Within sX-LDA, YLa$_3$Sb$_4$ (Cmmm, no. 65) is found to have a calculated E$_{gap}$ of 0.00 eV. Within HSEsol, Ru$_6$Ti$_5$Sb (001) (Immm, no. 71) (19.6 Å thin film) is found to have a calculated E$_{gap}$ of 0.00 eV. Within HISS, the (010) surface of V7Ru5 (Cmmm) (12.6 Å film) is found to have a calculated E$_{gap}$ of 0.00 eV. Within HSEsol, the (10-11) surface of PtCu6 (R-3) (12.9 Å film) is found to have a calculated E$_{gap}$ of 0.00 eV. NiLaSrO$_4$ (100) (I4mm, no. 107) (7.6 Å thin film) was studied in DFT-HSE06, where its calculated E$_{gap}$ equals 0.00 eV. The (010) surface of Ba2RuO2Se2 (C2/m) (4.0 Å film) was studied in HSE12s, where its calculated E$_{gap}$ equals 1.45 eV. Within DFT-HSE06, ZnSr$_2$NAs (010) (P2$_1$/m, no. 11) (6.0 Å thin film) is found to have a calculated E$_{gap}$ of 1.30 eV. SrSeO$_4$ (I4$_1$/a, no. 88) was studied in HSE03, where its calculated E$_{gap}$ equals 5.59 eV. Within HSE12s, NiFe$_3$Co$_4$ (P$\bar{4}$m2, no. 115) is found to have a calculated E$_{gap}$ of 0.00 eV. Within DFT-HSE06, Ti$_3$HfAs$_2$P$_2$ (11$\bar{2}$0) (P3m1, no. 156) (5.3 Å thin film) is found to have a calculated E$_{gap}$ of 0.00 eV. GaAlPtAg$_3$ (Pm, no. 6) was studied in HISS+SOC, where its calculated E$_{gap}$ equals 0.00 eV. Within HSE12, the (10-10) surface of Ta2Ni3Ge (P63/mmc) (8.4 Å film) is found to have a calculated E$_{gap}$ of 0.00 eV. Within r2SCAN+D4, Li2Cd2In2Te5Se (P1) is found to have a calculated E$_{gap}$ of 1.53 eV. The (100) surface of InAl4PSb4 (I-4) (14.4 Å film) was studied in HSE12, where its calculated E$_{gap}$ equals 1.14 eV. Ca$_4$PBr$_5$ (010) (C2/m, no. 12) (8.3 Å thin film) was studied in DFT-r2SCAN, where its calculated E$_{gap}$ equals 2.23 eV. HgAg$_2$SI$_2$ (100) (Cmc2$_1$, no. 36) (20.3 Å thin film) was studied in sX-LDA, where its calculated E$_{gap}$ equals 2.27 eV. Ir$_2$Ta (010) (Cmmm, no. 65) (12.0 Å thin film) was studied in DFT-PBEsol, where its calculated E$_{gap}$ equals 0.00 eV. CrKS$_2$ (11$\bar{2}$0) (P$\bar{3}$m1, no. 164) (5.4 Å thin film) was studied in mBEEF, where its calculated E$_{gap}$ equals 0.56 eV. Within HSE03, FeMnBaAs$_2$ (I$\bar{4}$m2, no. 119) is found to have a calculated E$_{gap}$ of 0.00 eV. Within DFT-HSE06, Mo$_2$C (110) (Pnnm, no. 58) (10.4 Å thin film) is found to have a calculated E$_{gap}$ of 0.00 eV. In the lab, bulk MoC0.5 (alloy, β, hexagonal, P63/mmc) shows a band gap of 0 eV (a metal, no gap). Within DFT-r2SCAN, TaBaSe$_3$ (10$\bar{1}$0) (P6$_3$/mmc, no. 194) (12.3 Å thin film) is found to have a calculated E$_{gap}$ of 0.00 eV. Within RS-DDH, AuCs$_3$O (P6$_3$/mmc, no. 194) is found to have a calculated E$_{gap}$ of 2.88 eV. PtNiCoCr (Pmmm, no. 47) was studied in HISS, where its calculated E$_{gap}$ equals 0.00 eV. Within vdW-DF-C09, a RbAu2AsS4(001) slab (I222) (t_film = 8.6 Å) is found to have a calculated E$_{gap}$ of 1.98 eV. Sr$_2$SiO$_4$ (010) (Fddd, no. 70) (10.2 Å thin film) was studied in r2SCAN+D3(BJ)-ATM, where its calculated E$_{gap}$ equals 3.09 eV. Within DFT-HSE06, Ta$_3$C$_2$N (Ama2, no. 40) is found to have a calculated E$_{gap}$ of 0.00 eV. A 2D form of PtTaSe$_3$Te (Cm, no. 8) (number of layers: 3) was studied in rVV10, where its calculated E$_{gap}$ equals 0.00 eV. VLaO$_4$ (100) (P4/nbm, no. 125) (8.6 Å thin film) was studied in DFT-HSE06, where its calculated E$_{gap}$ equals 4.50 eV. In experiments on bulk VLaO4 (monoclinic monazite, P21/c), the band gap is 3.5 eV (powder). Within DFT-r2SCAN, the (110) surface of NbAu (P4/mmm) (12.0 Å film) is found to have a calculated E$_{gap}$ of 0.00 eV. CoFe$_3$Ta$_2$ (10$\bar{1}$0) (P6$_3$/mmc, no. 194) (4.1 Å thin film) was studied in HSE03, where its calculated E$_{gap}$ equals 0.00 eV. Within DFT-HSE06, Mg$_2$BaGe$_2$ (I4/mmm, no. 139) is found to have a calculated E$_{gap}$ of 0.00 eV. Within DFT-HSE06, BiPdAs (001) (P2$_1$3, no. 198) (9.5 Å thin film) is found to have a calculated E$_{gap}$ of 0.00 eV.